Task: estimate the HSE06 result for monoclinic KPrGeSe4 [P21] (remark: 4f levels left out).
Answer: calculated band gap 2.52 eV

Task: estimate the r2SCAN result for tetragonal La2Pd3GaSn4 intermetallic [P-4m2].
Answer: calculated band gap 0.00 eV

Task: estimate the HSE06 result for tetragonal cesium nickel fluoride Cs2NiF5 [P4/mmm].
Answer: calculated band gap 3.67 eV

Q: What does HSE06 give for monoclinic C6H4PbS2 [P21/c]?
A: The calculated band gap is 1.84 eV.

Task: estimate the HSE06 result for TlSc5S8 [C2/m].
Answer: calculated band gap 2.41 eV

Q: What does HSE06 give for orthorhombic Ag2PdCl2F2 [Cmce]?
A: The calculated band gap is 2.45 eV.

Task: estimate the HSE06 result for orthorhombic rubidium calcium copper fluoride RbCaCuF6 [Imma].
Answer: calculated band gap 3.59 eV

Q: What does r²SCAN+rVV10 give for rhombohedral CmH2I [R-3m]?
A: The calculated band gap is 1.91 eV.

Q: What does r²SCAN+rVV10 give for monoclinic RbCrP2SeS6 [C2]?
A: The calculated band gap is 2.13 eV.

Task: estimate the HSE06 result for BaPdP2O7 [Pnma].
Answer: calculated band gap 2.73 eV

Q: What does HSE06 give for monoclinic Cm4BCl5 [C2/m]?
A: The calculated band gap is 0.00 eV.

Task: estimate the HSE06 result for tetragonal Sr3Sc2O5Cl2 [I4/mmm].
Answer: calculated band gap 5.78 eV

Q: What does r2SCAN give for Rh5Pd [Cmmm]?
A: The calculated band gap is 0.00 eV.

Q: What does HSE06 give for monoclinic lithium manganese vanadium selenide Li2MnVSe4 [P2/m]?
A: The calculated band gap is 0.00 eV.

Task: estimate the r2SCAN result for hexagonal niobium manganese phosphide NbMnP [P-62m].
Answer: calculated band gap 0.00 eV

Task: estimate the r²SCAN+U result for triclinic sodium nickel oxide Na2Ni5O10 [P-1].
Answer: calculated band gap 0.80 eV

Task: estimate the HSE06 result for monoclinic sodium tin vanadium oxide NaSnVO5 [C2/c].
Answer: calculated band gap 3.82 eV

Task: estimate the r2SCAN result for trigonal ScPd2AgAl2 intermetallic [P-3m1].
Answer: calculated band gap 0.00 eV

Task: estimate the GW (G₀W₀@r²SCAN) result for orthorhombic lanthanum titanium oxide La2Ti2O7 [Cmc21].
Answer: calculated band gap 4.80 eV
In the lab, La2Ti2O7 (P21) shows an optical gap of 4.05 eV (from a Tauc plot, at an unstated temperature, by diffuse reflectance, on a powder).

Task: estimate the HSE06 result for orthorhombic cesium potassium fluoride Cs3KF4 [Cmmm].
Answer: calculated band gap 7.17 eV

Q: What does HSE06 give for CaMnCoC2 [I-4m2]?
A: The calculated band gap is 0.00 eV.

Q: What does r2SCAN give for AuSn4Sb [Cmcm]?
A: The calculated band gap is 0.00 eV.

Task: estimate the HSE06 result for monoclinic francium potassium manganese chloride FrKMnCl4 [P21/m].
Answer: calculated band gap 5.20 eV

Q: What does HSE06 give for monoclinic KFe(SO4)F?
A: The calculated band gap is 4.12 eV.